| Compound | Symmetry | Functional | Remark | Enthalpy of formation [eV/atom] | experiment |
|---|---|---|---|---|---|
| La2Ga3C | Imm2 | r2SCAN meta-GGA | - | -0.37 | - |
| AlB$_{3}$N$_{3}$As | R3m | MS-PBEl | - | -0.39 | - |
| MgCd$_{5}$Pt$_{4}$Au$_{2}$ | I4/mmm | PET-OMat-S (machine-learned potential) | - | -0.36 | - |
| LaAuO$_{2}$ | R-3m | r2SCAN meta-GGA | - | -2.37 | - |
| NBrCl | P-1 | r2SCAN+D3(BJ) | - | -0.18 | - |
| BaCaTe$_{2}$ | P4/mmm | DFT (PBEsol) | - | -1.64 | - |
| InBiO4 | Cmcm | PBEsol+D3 | doubtful: it includes the strain energy of another functional's geometry | -1.03 | - |
| Rb3AuI2 | I4/mmm | r2SCAN meta-GGA | - | -1.31 | - |
| SiSe2 | P41212 | OFR2 | - | -0.11 | SiSe2 (Ibam): formation enthalpy -180 kJ/mol (298 K, thermochemical tables) |
| InGa$_{2}$Al$_{2}$Sb$_{5}$ | R3m | optB86b-vdW | doubtful: it includes the strain energy of another functional's geometry | -0.11 | - |
| Sc$_{4}$AsSe$_{3}$ | Cmmm | DFT-LDA | - | -1.70 | - |
| Y$_{3}$IrNi$_{2}$Al$_{3}$ | P-62m | r2SCAN meta-GGA | - | -0.71 | - |
| Na$_{2}$Sb$_{2}$STe$_{2}$Se | P1 | r2SCAN meta-GGA | - | -0.63 | - |
| Ti3Ga | Pmmn | HSE06 hybrid DFT | - | -0.34 | - |
| AlInNb$_{2}$O$_{8}$ | Cm | DFT (PBEsol) | - | -2.56 | - |
| CoAl$_{5}$ | Pmmm | PET-OMat-S (machine-learned potential) | - | -0.12 | - |
| Pb4MgS5 | R-3m | MACE-MPA-0 (machine-learned potential) | - | -0.68 | - |
| Ag5Li | Pmmm | DFT (PBEsol) | - | -0.08 | - |
| Mg$_{4}$Au$_{4}$Cd$_{3}$Ga | P-43m | rev-vdW-DF2 | doubtful: it includes the strain energy of another functional's geometry | -0.34 | - |
| Nb$_{2}$CSi | Pmm2 | r2SCAN meta-GGA | - | -0.21 | - |
| Ag$_{2}$ZnI$_{4}$ (silver tetraiodozincate) | P-42m | TM | - | -0.46 | - |
| Ti$_{3}$Ir$_{2}$AuGa$_{2}$Al | Amm2 | SevenNet-0 (machine-learned potential) | - | -0.73 | - |
| Ba$_{3}$SrO$_{4}$ | Cmmm | r2SCAN+D3(BJ) | - | -2.86 | - |
| PdAuAgIn | I-4m2 | optB86b-vdW | doubtful: it includes the strain energy of another functional's geometry | -0.26 | - |